SrCaNH (R3m) was studied in r2SCAN, where its volume equals 17.9 Å³/atom.
Within r2SCAN, rhombohedral Sc3GaAlN5 (R3m) (ε_[0001] = +3%, uniaxial) is found to have a volume of 13.2 Å³/atom.
trigonal In2AlNAs2 (P3m1) was studied in PBEsol, where its volume equals 21.6 Å³/atom.
tetragonal ZnGeP2 (zinc germanium phosphide) (P-4m2) was studied in optB86b-vdW, where its volume equals 20.3 Å³/atom. Experimentally, ZnGeP2 (I-42d) has a volume of 20.05 Å³/atom (diffraction).
RuRh3 (I4/mmm) was studied in PET-MAD-S 1.6 (machine-learned potential), where its volume equals 13.6 Å³/atom.
tetragonal LaNiO2 (P4/mmm) ((100) plane strained biaxially by -3%) was studied in r2SCAN (remark: doubtful), where its volume equals 12.6 Å³/atom.
Within HSE06, WAlS4 (C2/m) is found to have a volume of 19.0 Å³/atom.
Within PBEsol, BaCd2O3 (Immm) is found to have a volume of 15.7 Å³/atom.
Within LDA, orthorhombic PbGe3O8 (Cmmm) is found to have a volume of 10.2 Å³/atom.
Within r2SCANh, trigonal CrTiSi3C5 (P3m1) ((0001) plane strained biaxially by +1%) is found to have a volume of 11.2 Å³/atom.
rhombohedral sulfur (R-3) (at 1 GPa) was studied in r2SCAN+D3(BJ), where its volume equals 21.8 Å³/atom. Experiment gives S (R-3) at ambient pressure a volume of 24.10 Å³/atom (diffraction).
orthorhombic InI (indium(I) iodide) (Cmcm) was studied in PBEsol, where its volume equals 34.6 Å³/atom. As measured, InI (Cmcm) has a volume of 37.35 Å³/atom (diffraction).
Within r2SCAN+D4, orthorhombic TlGa3O4Cl4 (Fmm2) is found to have a volume of 17.3 Å³/atom.
Cu2CoBr4 (I-42m) was studied in BEEF-vdW, where its volume equals 27.1 Å³/atom.
tetragonal PbGeTe4 (I422) was studied in PET-MAD-S 1.6 (machine-learned potential), where its volume equals 31.2 Å³/atom.
Within r2SCAN, monoclinic Cs4AuCuAs2 (C2/m) (ε_[100] = +1.5%, uniaxial) is found to have a volume of 35.9 Å³/atom.
tetragonal ZrMo2N3 (P4/nmm) was studied in HISS, where its volume equals 10.4 Å³/atom.
Within vdW-DF-cx, Sr2PdPt (R3m) is found to have a volume of 32.4 Å³/atom.
AgSO4 (P-1) was studied in OFR2, where its volume equals 13.4 Å³/atom.
Within SG4, GaAlPAs (R3m) is found to have a volume of 21.3 Å³/atom.
Co2Zn2Ge (P-3m1) (-2.4% uniaxial strain along [11-20]) was studied in r2SCAN, where its volume equals 13.2 Å³/atom.
tetragonal In2SbP (P-4m2) was studied in PET-OMAD-S (machine-learned potential), where its volume equals 29.7 Å³/atom.
tetragonal Sc3Co2Ga (P4/mmm) (ε_[001] = -3.6%, uniaxial) was studied in r2SCAN, where its volume equals 16.5 Å³/atom.
Within PET-OMat-S (machine-learned potential), orthorhombic BaSrZnGe (Amm2) is found to have a volume of 33.4 Å³/atom.